| formula | space group | case | measured | functional | average volume per atom [Å^3/atom] |
|---|---|---|---|---|---|
| Au3Se2 | P-421m | - | - | DFT (PBEsol) | 21.8 |
| LiScZn2O4 | P4/mmm | - | - | PET-OMat-S (machine-learned potential) | 11.2 |
| ferroelectric orthorhombic HfO2 | - | +0.5% uniaxial strain along [100] | unstrained HfO2 (P21/c): volume = 11.53 Å³/atom (diffraction) | DFT (PBE) | 11.3 |
| ordered Hf0.25Zr0.75O2 | #21 | - | - | MACE-MPA-0+D3(BJ) (machine-learned potential) | 14.6 |
| Ca4PTaS8 | #12 | - | - | DFT (PBE) | 22.9 |
| ordered Si0.5Ge0.5 | #156 | - | - | GFN1-xTB (tight binding) | 23.1 |
| Bi3TiAl2O9 | #123 | - | - | MACE-MPA-0 (machine-learned potential) | 11.5 |
| Hf2TiO6 | #71 | - | - | MACE-MPA-0 (machine-learned potential) | 10.4 |
| InAuSb2 | #160 | - | - | DFT (PBE) | 33.9 |
| ordered Hf0.75Ti0.25O2 | #38 | - | - | BLYP | 11.5 |
| ordered SnS1.25Se0.75 | #156 | -1.5% biaxial strain in the (0001) plane | - | DFT-LDA | 22.4 |
| La3Ta2N3O4 | #119 | - | - | PET-OMat-S (machine-learned potential) | 14.3 |